Computed values

- BeMgCd2Te4 (P-42m), +0.8% biaxial strain in the (001) plane: TASK theoretical band gap 2.81 eV
- La2MgY (Fm-3m), at the lattice parameters of CaMgLa2: WC theoretical band gap 0.00 eV
- Hg4AsP7 (P1): HSE06 theoretical band gap 1.72 eV
- Al2Sr3As3P (C2), [100] axis strained uniaxially by -1.2%: r²SCANh theoretical band gap 2.06 eV
- AgNaTe (F-43m): SCAN0 theoretical band gap 2.21 eV
- CdBeSSe (Pmm2): HSE06 theoretical band gap 2.54 eV
- TiLiTe2 (P-3m1): HSE06 (remark: doubtful) theoretical band gap 1.13 eV
- AgBa2O2Br (R-3m): HSE06 theoretical band gap 4.02 eV
- InSi3C3N (Pm): HSE06 theoretical band gap 3.17 eV
- InSc2LaN4 (Pmmm): HSE06 theoretical band gap 0.87 eV
- Ta2NbC3 (C2/m): PBEsol+DMFT theoretical band gap 0.00 eV
- ZrTl2F6 (P-3m1), P = 7.5 GPa: TPSSh theoretical band gap 5.32 eV
- Mg3RbCs2H9 (R-3m), [11-20] axis strained uniaxially by -1%: r²SCAN theoretical band gap 3.45 eV
- Ti4N2PSe (P-6m2): LDA theoretical band gap 0.00 eV
- Al4Ta2Hf (I4/mmm): r²SCAN+SOC theoretical band gap 0.00 eV
- AgAuMgBa (R3m): MS-PBEl theoretical band gap 0.00 eV
- NaBSiS4 (I-4): DD-RSH-CAM theoretical band gap 5.22 eV
- NbTiMo4 (Cmmm): r²SCAN theoretical band gap 0.00 eV
- InGe2SbSe5 (P3m1): LDA theoretical band gap 0.00 eV
- Pt2PdFe (P4/mmm), [110] axis strained uniaxially by +0.75%: PBEsol theoretical band gap 0.00 eV
- CaTl2I4 (C2/m), -2.4% uniaxial strain along [010]: GW (G0W0@r²SCAN) theoretical band gap 3.90 eV
- ScInGa2N4 (I-4), on the lattice of YInGa2N4: GW (G0W0@HSE06) theoretical band gap 2.85 eV
- C15 NbCr2 (Fd-3m): HSEsol theoretical band gap 0.00 eV
- AlIn4Sb5 (I-4): evGW0@r²SCAN theoretical band gap 0.71 eV
- Mg2STe (I-42d): GW (G0W0@r²SCAN) theoretical band gap 4.14 eV
- RhRu3 (Pm-3m): PBEsol theoretical band gap 0.00 eV
- BaLi2AgZn (I4mm): HSE06 theoretical band gap 0.00 eV
- Al7AsSb6 (R3m): r²SCAN theoretical band gap 0.82 eV
- RuAl (P4mm), on the lattice of AgAl: AM05 theoretical band gap 0.00 eV [experiment: unstrained RuAl (Pm-3m): band gap 0 eV (metallic, no gap)]
- Pb2SSe (C2/m), (001) plane strained biaxially by -3%: r²SCAN (remark: doubtful: the gap is so narrow that the bands may be crossed or inverted) theoretical band gap 0.06 eV [experiment: unstrained PbS0.5Se0.5 (alloy, Fm-3m): band gap 0.33 eV (300 K)]
- GaFe (Pm-3m), at the lattice parameters of FeAl: HSE06 theoretical band gap 0.00 eV
- Sn2InAu (P4mm): HSE06 (remark: doubtful: it relaxed to a cell whose proportions differ from the given one's by over 8%) theoretical band gap 0.00 eV